{"compound": "MgSn2Cd2S5", "space_group": "Imm2, no. 44", "system": "+0.8% biaxial strain in the (010) plane", "method": "DFT (LDA)", "mean atomic volume [Å³/atom]": 20.8}
{"compound": "K4AlTaCl12", "space_group": "R-3m, no. 166", "method": "MACE-MPA-0 (machine-learned potential)", "remark": "doubtful: it relaxed to a cell whose proportions differ from the given one's by over 8%", "mean atomic volume [Å³/atom]": 30.9}
{"compound": "GeSi5N8", "space_group": "Pm, no. 6", "system": "+1.5% biaxial strain in the (001) plane", "method": "GFN1-xTB (tight binding)", "mean atomic volume [Å³/atom]": 11.8}
{"compound": "cubic GeTiO3", "method": "revPBE", "mean atomic volume [Å³/atom]": 11.9}
{"compound": "Co4GeSi3", "space_group": "R3, no. 146", "method": "DFT (LDA)", "mean atomic volume [Å³/atom]": 10.6}
{"compound": "B3 ZnO", "method": "PET-OMat-S (machine-learned potential)", "mean atomic volume [Å³/atom]": 12.4, "experiment": "ZnO (P63mc): volume = 11.90 Å³/atom (293 K, diffraction)"}
{"compound": "Li2AgCl3", "space_group": "Immm, no. 71", "system": "+0.8% biaxial strain in the (100) plane", "method": "DFT (PBEsol)", "mean atomic volume [Å³/atom]": 18.1}
{"compound": "Ge2SSe", "space_group": "Pm, no. 6", "system": "+2% biaxial strain in the (001) plane", "method": "rVV10", "mean atomic volume [Å³/atom]": 24.3}
{"compound": "Sn2GeSi", "space_group": "P3m1, no. 156", "system": "at 4.5 GPa", "method": "DFT (PBE)", "mean atomic volume [Å³/atom]": 26.8}
{"compound": "MgMnS2", "space_group": "R3m, no. 160", "method": "DFT (PBEsol)", "remark": "not the ground state", "mean atomic volume [Å³/atom]": 21.8}
{"compound": "SrInGa", "space_group": "Pnma", "method": "PBE+D3(BJ)", "mean atomic volume [Å³/atom]": 26.3}
{"compound": "rock-salt TiN", "space_group": "Fm-3m", "system": "at 12 GPa", "method": "DFT (PBEsol)", "mean atomic volume [Å³/atom]": 9.0, "experiment": "TiN (Fm-3m) at ambient pressure: volume = 9.51 Å³/atom (diffraction)"}
{"compound": "CuScF2Cl2", "space_group": "P4mm", "method": "DFT (LDA)", "mean atomic volume [Å³/atom]": 15.3}
{"compound": "NbRu2Pt", "space_group": "Fm-3m, no. 225", "method": "RPBE", "mean atomic volume [Å³/atom]": 15.6}
{"compound": "Al2TeSe", "space_group": "P4/mmm, no. 123", "method": "DFT (LDA)", "mean atomic volume [Å³/atom]": 20.7}
{"compound": "La2ScLuO6", "space_group": "Pm, no. 6", "method": "DFT (PBE)", "mean atomic volume [Å³/atom]": 16.7}
{"compound": "SiC", "space_group": "Amm2, no. 38", "method": "PET-OMAD-S (machine-learned potential)", "mean atomic volume [Å³/atom]": 10.9, "experiment": "SiC (24-layer polytype, R3m): volume = 10.37 Å³/atom (diffraction)"}
{"compound": "luzonite-type InGa3As4", "system": "+1.2% biaxial strain in the (001) plane", "method": "DFT (PBEsol)", "mean atomic volume [Å³/atom]": 24.3}
{"compound": "Cr3GaO", "space_group": "Pm-3m, no. 221", "system": "at 15 GPa", "method": "DFT (r2SCAN)", "mean atomic volume [Å³/atom]": 10.5}
{"compound": "HgPtSb", "space_group": "P4/nmm, no. 129", "system": "at 1.5 GPa", "method": "DFT (PBE)", "mean atomic volume [Å³/atom]": 21.0}
{"compound": "In3Li5O4", "space_group": "C2/m, no. 12", "method": "WC", "mean atomic volume [Å³/atom]": 14.9}
{"compound": "FeSi-type RuSi", "space_group": "P213", "method": "MACE-MPA-0 (machine-learned potential)", "mean atomic volume [Å³/atom]": 13.2}
{"compound": "In4P2NSb", "space_group": "R3m, no. 160", "system": "+1% biaxial strain in the (0001) plane", "method": "PET-OMat-S (machine-learned potential)", "mean atomic volume [Å³/atom]": 26.2}
{"compound": "InGa3TeSe3", "space_group": "P3m1", "system": "-2.4% biaxial strain in the (0001) plane", "method": "PET-OMAD-S+D3(BJ) (machine-learned potential)", "mean atomic volume [Å³/atom]": 24.4}
{"compound": "InBPAs", "space_group": "P222_1, no. 17", "method": "DFT (PBEsol)", "mean atomic volume [Å³/atom]": 18.7}
{"compound": "KBiTe2", "space_group": "R-3m, no. 166", "system": "-0.8% biaxial strain in the (0001) plane", "method": "DFT (r2SCAN)", "mean atomic volume [Å³/atom]": 36.9}
{"compound": "TaNbAs2", "space_group": "Imm2, no. 44", "system": "-0.5% biaxial strain in the (001) plane", "method": "DFT (PBEsol)", "mean atomic volume [Å³/atom]": 17.0}
{"compound": "In2Ga3AlN6", "space_group": "P3m1, no. 156", "system": "+1.6% biaxial strain in the (11-20) plane", "method": "DFT (PBE)", "mean atomic volume [Å³/atom]": 13.2}
{"compound": "orthorhombic BaTiO3", "method": "MACE-MPA-0 (machine-learned potential)", "mean atomic volume [Å³/atom]": 13.5, "experiment": "volume = 12.87 Å³/atom (diffraction)"}
{"compound": "PdSeS", "space_group": "Pca2_1, no. 29", "system": "-3% uniaxial strain along [010]", "method": "rev-vdW-DF2", "mean atomic volume [Å³/atom]": 19.8}
{"compound": "WMoN2", "space_group": "Cc", "system": "-3% biaxial strain in the (001) plane", "method": "DFT (r2SCAN)", "mean atomic volume [Å³/atom]": 9.8}
{"compound": "GeSnSTe", "space_group": "P4/mmm, no. 123", "system": "at 2 GPa", "method": "DFT (r2SCAN)", "mean atomic volume [Å³/atom]": 25.4}